{"formula": "FeB-type TiSi", "sg": "Pnma", "observed": "formation enthalpy = -39.2 kcal/mol (orthorhombic)", "xc": "r2SCAN+D4", "formation energy [eV/atom]": -0.82}
{"formula": "thorium oxytelluride (ThOTe)", "sg": "P4/nmm", "xc": "rev-vdW-DF2", "formation energy [eV/atom]": -2.74}
{"formula": "Y2Fe14B", "sg": "P42/mnm", "xc": "HSE06+D3", "formation energy [eV/atom]": -0.06}
{"formula": "luberoite (Pt5Se4)", "observed": "formation enthalpy = -241.67 kJ/mol", "xc": "PET-OMATPES (a learned potential that was trained on r2SCAN), at its own relaxed structure and not DFT's", "formation energy [eV/atom]": -0.37}
{"formula": "URu2Si2", "sg": "I4/mmm", "xc": "optB88-vdW", "formation energy [eV/atom]": -0.62}
{"formula": "TaFe2", "sg": "P63/mmc", "observed": "formation enthalpy = -13.8 kcal/mol (298 K)", "xc": "r2SCAN+D4", "formation energy [eV/atom]": -0.08}
{"formula": "hexagonal yttrium orthoaluminate", "sg": "P63/mmc", "observed": "YAlO3 (perovskite, Pnma): formation enthalpy = -1813.4 kJ/mol (298 K)", "xc": "r2SCAN+rVV10", "formation energy [eV/atom]": -3.58}
{"formula": "potassium metasilicate (K2SiO3)", "sg": "P21/c", "observed": "K2SiO3 (phase not stated): formation enthalpy = -1548.1 kJ/mol (single crystal, 298.15 K, HF solution calorimetry)", "xc": "LAK", "formation energy [eV/atom]": -2.55}
{"formula": "Cs2Ag2TiS4", "sg": "P42/mcm", "xc": "optB88-vdW", "formation energy [eV/atom]": -1.13}
{"formula": "alpha-silver gallium oxide", "sg": "R-3m", "xc": "r2SCAN0", "formation energy [eV/atom]": -1.44}
{"formula": "B2 ScAl", "sg": "Pm-3m", "xc": "LDA", "formation energy [eV/atom]": -0.49}
{"formula": "fluorite-type AuGa2", "xc": "PBE0", "formation energy [eV/atom]": -0.22}
{"formula": "CeNiC2", "sg": "Amm2", "xc": "LAK", "formation energy [eV/atom]": -0.25}
{"formula": "hexagonal tungsten carbide", "sg": "P-6m2", "observed": "formation enthalpy = -41 kJ/mol (simple hexagonal metal sublattice, 298 K)", "xc": "PET-MAD (a learned potential that was trained on r2SCAN), at its own relaxed structure and not DFT's", "formation energy [eV/atom]": -0.18}
{"formula": "beta-germanium telluride", "observed": "GeTe (R3m): formation enthalpy = -49.5 kJ/mol, or -0.2565 eV/atom (powder, 298 K)", "xc": "r2SCAN0", "formation energy [eV/atom]": 0.05}
{"formula": "C15 GdFe2", "sg": "Fd-3m", "observed": "formation enthalpy = -34.79 kJ/mol, or -0.1202 eV/atom (298 K, solution calorimetry in molten Al)", "xc": "PBEsol", "formation energy [eV/atom]": -0.06}
{"formula": "ytterbium titanate (Yb2Ti2O7)", "sg": "Fd-3m", "xc": "HSEsol", "formation energy [eV/atom]": -3.45}
{"formula": "sursassite Mn2Al3Si3O11(OH)3", "xc": "PBE0", "formation energy [eV/atom]": -2.53}
{"formula": "lanthanum sulfide (La2S3)", "sg": "Pnma", "observed": "formation enthalpy = -1184.1 kJ/mol (rhomb, 298 K)", "xc": "vdW-DF3-opt2", "formation energy [eV/atom]": -2.33}
{"formula": "CoSn-type RhPb", "observed": "formation enthalpy = -33 kJ/mol, or -0.171 eV/atom (high-temperature direct synthesis calorimetry)", "xc": "r2SCAN, corrected for spin-orbit coupling", "formation energy [eV/atom]": -0.12}
{"formula": "PbHfO3", "sg": "Pbam", "xc": "B3LYP", "formation energy [eV/atom]": -2.74}
{"formula": "rock-salt barium oxide", "observed": "formation enthalpy = -558.2 kJ/mol (298 K)", "xc": "r2SCAN+D4", "formation energy [eV/atom]": -2.80}
{"formula": "CaF2", "sg": "Fm-3m", "observed": "formation enthalpy = -1220 kJ/mol (298 K)", "xc": "BEEF-vdW", "formation energy [eV/atom]": -4.08}
{"formula": "goslarite (ZnSO4·7H2O)", "observed": "formation enthalpy = -735.6 kcal/mol for ZnSO4(H2O)7 (goslarite, 298 K)", "xc": "optB86b-vdW", "formation energy [eV/atom]": -1.15}
{"formula": "Heusler Ru2MnGe", "xc": "PET-OMat (a learned potential that was trained on PBE), at its own relaxed structure and not DFT's", "formation energy [eV/atom]": -0.24}
{"formula": "lithium zinc phosphide (LiZnP)", "sg": "F-43m", "xc": "optB86b-vdW", "formation energy [eV/atom]": -0.57}
{"formula": "Mn2O3", "sg": "Pbca", "observed": "formation enthalpy = -958.1 kJ/mol (orthorhombic, 298 K)", "xc": "LAK", "formation energy [eV/atom]": -2.16}
{"formula": "Heusler Co2TiAl", "sg": "Fm-3m", "observed": "formation enthalpy = -220 kJ/mol (powder, 298 K, high-temperature direct synthesis calorimetry)", "xc": "BLYP", "formation energy [eV/atom]": -0.62}
{"formula": "beta-ruthenium tetraphosphide", "sg": "P-1", "xc": "revPBE", "formation energy [eV/atom]": -0.43}
{"formula": "CuNb3O8", "sg": "P21/c", "xc": "B3LYP", "formation energy [eV/atom]": -2.62}
{"formula": "Ta5Ge3", "sg": "I4/mcm", "xc": "OFR2", "formation energy [eV/atom]": -0.38}
{"formula": "calcium hydroxide (Ca(OH)2)", "sg": "P-3m1", "observed": "formation enthalpy = -986 kJ/mol, or -2.04 eV/atom (298 K)", "xc": "r2SCAN0", "formation energy [eV/atom]": -2.04}